DFT results

At the PBE level, the (110) face of PtF4 (space group Fdd2, no. 43) (6.8 Å film) shows a mean NN distance of 1.919 angstrom, a z_max − z_min of the slab's atomic positions of 6.094 angstrom and a minimum nearest-neighbour distance of 1.870 angstrom.
According to LDA, CuAgAl2S4 (space group I-4) has an average electron effective mass of 0.19 m0.
According to revPBE, Ta2WPtSi3Ge (space group Pm, no. 6) has an electronic density of states near the Fermi level (within about 0.4 eV) of 0.569 states/eV per atom.
According to PBE+D3(BJ), TlBi2 (space group P6/mmm) has an electronic density of states near the Fermi level (within about 0.4 eV) of 0.424 states/eV per atom.
At the rSCAN level, a neutral Si antisite on the Ni site in CoNiSi4 (space group Pmmn, no. 59) (24-atom cell) shows an electronic density of states near the Fermi level (within about 0.4 eV) of 0.261 states/eV per atom.
According to SevenNet-l3i5+D3(BJ) (machine-learned potential), a 2D form of InGaSe2 (space group P63mc, no. 186) (1 layer) has a cleavage energy Ecl of 0.3 J/m².
According to LDA, the (010) surface of ZnGeN2 (space group P21/c) (15.9 Å film) has an ionization energy of 6.2 eV.
At the PBE level, a thin film exposing the (110) face of InAs (about 9 Å thick, with N for the outermost As) (remark: doubtful: the gap is so narrow that the bands may be crossed or inverted) shows a calculated Eg of 0.1 eV.
At the PBE level, the (010) face of TaNb3O8 (space group Cmmm, no. 65) (10.5 Å film) shows a workfunction of 3.8 eV.
At the MACE-MPA-0 (machine-learned potential) level, the (100) surface of In2Ga3As5 (space group Imm2) (4.2 Å film) shows an E_surf of 0.4 J/m².
At the LDA level, a sheet of Bi2In2As3Br3 (space group Cm) (3 layers) (remark: doubtful) shows a workfunction of 5.3 eV.
At the PBE level, Se substituting for I in Na3Cl2I (space group P-3m1) (under +2.4% of biaxial strain in the (0001) plane (on the ordered crystal's own axes), 1 in 4) (remark: doubtful) shows a net spin magnetisation per cell of 1 μ_B.
At the PBEsol level, the (001) face of Co (space group Fd-3m, no. 227) (7.5 Å film) shows a magnetic moment per atom of 1.7 μB/atom.
In the lab, PbCO3 (Pnma) shows a = 5.182, b = 8.495, c = 6.144 Å (aragonite type, single crystal, 300 K, Pmcn setting, single-crystal XRD, on the paper's own axes) and a density of 6.5 g/cm³ (cerussite, specific gravity). According to PBE, cerussite (PbCO3) has a lattice constant a of 6.283 angstrom, a cell length b of 5.237 angstrom, a unit cell dimension c of 8.567 angstrom, a ρ_calc of 6.296 g/cm^3, a mean NN distance of 1.563 angstrom and a minimum nearest-neighbour distance of 1.302 angstrom.
According to SevenNet-0 (machine-learned potential), a sheet of PdSeO3 (space group P21/m) (2 layers) (remark: doubtful: it includes the strain energy of another functional's geometry) has a cleavage energy Ecl of 0.1 J/m².
Experimentally, ZnSiO3 (ilmenite) has a bulk modulus of 216 GPa (K' assumed 4, static compression XRD). At the PBE level, ZnSiO3 (space group Imm2, no. 44) shows a K0 of 194 GPa.